Calculated properties

Calculations on Fe13Sn3 (Pm-3m) with PET-OMat-S (machine-learned potential) yield a volume of 13 Å³/atom.
Calculations on GaSF (P3m1) (P = 2 GPa) with HSE06+D3 yield a volume of 18 Å³/atom.
With PET-OMat-S (machine-learned potential), we obtain for Ir7Ni (Fm-3m) a volume of 14 Å³/atom.
With MACE-MPA-0 (machine-learned potential), we obtain for Co3Ru2Si5 (C2/m) a volume of 12 Å³/atom.
With GGA-PBEsol, we obtain for Ca2In (Pnma) (under biaxial strain of +1% in the (001) plane) a volume of 31 Å³/atom. In experiments on unstrained Ca2In (Pnma), the volume is 32.53 Å³/atom (diffraction).
Calculations on CrZnO2 (R-3m) with GGA-PBEsol yield a volume of 11 Å³/atom.
With GGA-PBEsol, we obtain for Co3Al2 (P4/mmm) a volume of 11 Å³/atom.
Calculations on chalcopyrite ZnSiAs2 (I-42d) (+1.2% uniaxial strain along [001]) with r²SCAN yield a volume of 22 Å³/atom.
With r²SCAN, we obtain for Pt2SbN3 (P2_1) a volume of 15 Å³/atom.
With HSE06, we obtain for NiAl4 (P3121) a volume of 16 Å³/atom.
Calculations on Zn2Cd2S2SeTe (Fmm2) with r²SCAN yield a volume of 25 Å³/atom.
Calculations on V2OH2F2 (C2/c) with MACE-MPA-0 (machine-learned potential) yield a volume of 12 Å³/atom.
With PET-OMat-S (machine-learned potential), we obtain for Hg2GeSiP4 (I-4) a volume of 22 Å³/atom.
Calculations on Mg2ZrAu (I4/mmm) with EAM (force field) (remark: doubtful: it relaxed to a cell whose proportions differ from the given one's by over 8%) yield a volume of 20 Å³/atom.
Calculations on D019 WCo3 (P6_3/mmc) (under biaxial strain of -0.8% in the (10-10) plane) with EAM (force field) yield a volume of 12 Å³/atom. Experimentally, unstrained WCo3 (P63/mmc) has a volume of 11.69 Å³/atom (diffraction).
With r²SCAN, we obtain for CdHg3MgSe5 (Imm2) (P = 1.5 GPa) a volume of 28 Å³/atom.